Calculated properties

I$_{2}$Se$_{2}$Zr [C2/m, monoclinic], (001)-plane biaxial strain: -1% by r²SCAN+D3(BJ)-ATM -> E(ε) − E(0) 1.437 meV/atom, average in-plane stress (tensile positive) -0.711 GPa
Rh$_{2}$Ti [P6$_{3}$/mmc, hexagonal] by PBEsol -> c-axis resistivity–mean free path product 7.783 10⁻¹⁶ Ω m²
Mg2CdSe2Te [Cmc21] by PET-OMat-S (machine-learned potential) -> Hill shear modulus 14.60 GPa, VRH Young's modulus 39.15 GPa, Poisson's ratio (Voigt–Reuss–Hill average) 0.341, polycrystalline longitudinal elastic wave velocity v$_{l}$ 3.829 km/s, polycrystalline transverse sound velocity 1.883 km/s, Debye characteristic temperature from elastic data 202.6 K
Hg$_{2}$Mg$_{2}$S$_{5}$Zn [R3m, rhombohedral] by HSE06 -> calculated band gap 1.80 eV
CaSe$_{4}$Zn$_{3}$ [P$\bar{4}$3m, cubic] by HSE06 -> atomic volume 26.0 Å3/atom
Cd$_{3}$HgSeTe$_{3}$ [R3m, rhombohedral] by LDA (remark: without LO-TO splitting) -> highest optical phonon frequency at Γ 199 1/cm
Br$_{6}$Cs$_{2}$LiSb [Fm$\bar{3}$m, cubic] by WC -> atomic volume 33.6 Å3/atom
CdB2C2 [Pnnm] by PBEsol -> atomic volume 10.7 Å3/atom
AlNi$_{6}$Si [P4/mmm, tetragonal] by r²SCAN+SOC -> density of electronic states g(E) within roughly 0.2 eV on either side of the Fermi level 0.604 states/eV per atom, maximum local spin moment 0.230 μ_B, largest magnitude of the atomic orbital moment μ$_{L}$ 0.015 μ_B
MoS$_{6}$SnW [Cm, monoclinic], +2% uniaxial strain parallel to [010] by r²SCAN+D3(BJ) -> longest S–neighbour distance in the first coordination sphere 2.627 Å, average Poisson strain -0.360 %
GaAl2BAs4 [R3m] by SCAN+rVV10 -> atomic volume 20.4 Å3/atom
As$_{2}$BaCaLi$_{2}$ [P$\bar{3}$m1, trigonal], constrained to the Li$_{2}$BaCaP$_{2}$ lattice by MACE-MPA-0 (machine-learned potential) (remark: without LO-TO splitting) -> highest optical phonon frequency at Γ 409 1/cm
AgNRuSr$_{2}$ [P4/mmm, tetragonal] by HSE06 -> calculated band gap 0.00 eV
BGa$_{2}$In$_{2}$N$_{5}$ [Imm2, orthorhombic] by DD-RSH-CAM -> calculated min. direct gap 2.074 eV
Fe$_{3}$Mn$_{5}$ [R32, rhombohedral] by PBEsol -> ΔH$_{f}$ 0.06 eV per atom
SeTi$_{2}$ [P6$_{3}$/mmc, hexagonal] by rev-vdW-DF2 -> atomic volume 17.4 Å3/atom [measured: SeTi2 (Pnnm): volume = 16.46 Å³/atom (diffraction)]